First-principles data

We ran HSE on Ga3PAsSb [Imm2] and found that its computed smallest direct gap is 1.131 eV.
We ran PBE+D3(BJ) on a two-dimensional structure of HfS3 [P21/m] (3 ML) and found that its computed smallest direct gap is 1.123 eV. Experimentally, HfS3 (monoclinic ZrSe3-type, P21/m) has a smallest direct gap of 2.3 eV (nanostructure, UV-vis-NIR absorption).